Simulation summary

6H-SiC (P63mc), O substituting for C (site 3 of 3), 1 in 24 by DD-PBE0 (remark: doubtful: the cell, or its vacuum, may be too small for this result) => calculated largest spacing between adjacent energy levels near the Fermi level 1.102 eV, calculated E_LUMO − E_HOMO 1.102 eV; vs experiment: undoped SiC (6H, P63mc): band gap 3.0 eV (indirect)
Cu2CdSnS3Se (No. 8), neutral interstitial S, 32-atom host supercell by HISS => calculated largest spacing between adjacent energy levels near the Fermi level 1.412 eV, calculated E_LUMO − E_HOMO 1.412 eV
CdZnO2 (Cmmm), In substituting for Cd, 1 in 8 by HSE06 => calculated largest spacing between adjacent energy levels near the Fermi level 1.325 eV, calculated E_LUMO − E_HOMO 0.000 eV
β-gallium(II) sulfide by HSE06 => calculated largest spacing between adjacent energy levels near the Fermi level 2.392 eV, calculated E_LUMO − E_HOMO 2.392 eV; vs experiment: band gap 2.5 eV
Ga3P2As (No. 12), neutral missing P atom (next to 1 As and 3 Ga), 36-atom host supercell by PBEsol+D3 => calculated largest spacing between adjacent energy levels near the Fermi level 0.271 eV, calculated E_LUMO − E_HOMO 0.000 eV
thortveitite-type lutetium pyrosilicate, Au substitutional on Si, 1 out of 6 by r2SCAN => calculated largest spacing between adjacent energy levels near the Fermi level 2.517 eV, calculated E_LUMO − E_HOMO 0.753 eV; vs experiment: undoped Lu2Si2O7 (C2/m): optical gap 7.15 eV (10 K, exciton peak in synchrotron VUV luminescence excitation)
InAl4P2As3 (Cm), neutral As vacancy (site 3 of 3), 30-atom cell by HSE06 (remark: doubtful: a missing or small moment may come from starting with too little spin, or none) => calculated largest spacing between adjacent energy levels near the Fermi level 1.425 eV, calculated E_LUMO − E_HOMO 0.000 eV, net μ_spin per cell 0.000 Bohr magnetons, largest single-site spin moment (m_max) 0.000 Bohr magnetons
In2GaAlP4 (No. 6), S substitutional on P (site 3 of 8), 1 out of 16 by HSE06 => calculated largest spacing between adjacent energy levels near the Fermi level 1.377 eV, calculated E_LUMO − E_HOMO 0.000 eV; vs experiment: undoped Al0.25Ga0.25In0.5P (alloy, F-43m): band gap 2.25 eV (disordered alloy, at direct-indirect crossover composition)
MgPbSnS3 (No. 156), neutral antisite Pb on the Sn sublattice, 24-atom host supercell by r2SCANh => calculated largest spacing between adjacent energy levels near the Fermi level 0.771 eV, calculated E_LUMO − E_HOMO 0.771 eV
ordered In0.5Al0.5P (No. 8) by HISS+SOC => calculated largest spacing between adjacent energy levels near the Fermi level 2.480 eV, calculated E_LUMO − E_HOMO 2.480 eV; vs experiment: In0.5Al0.5P (zincblende random alloy, F-43m): smallest direct gap 2.6 eV (film, low-temperature optical absorption)
K3PtH5 (No. 127), Fe substitutional on Pt, 1 out of 4 by AM05 (remark: doubtful) => calculated largest spacing between adjacent energy levels near the Fermi level 1.192 eV
Cd3Zn4S7 (No. 8) by DD-RSH-CAM => calculated largest spacing between adjacent energy levels near the Fermi level 3.026 eV, calculated E_LUMO − E_HOMO 3.026 eV